As4O2S2TeSe (space group Cm, #8) by r2SCAN+D3(BJ) => calculated direct band gap 1.274 eV
HfPtZn (space group Cmcm) by LDA => E_f -0.84 eV per atom
Rb2PtI6 (space group Fm-3m, #225) by PET-MAD-S 1.6 (machine-learned potential) => volume per atom 40.5 Å³ per atom [experiment: volume 39.20 Å³/atom (diffraction)]
La2Au4Zn2GaSn (space group C222, #21) by PBEsol (remark: without LO-TO splitting) => maximum zone-center phonon frequency (no LO-TO splitting) 193 cm-1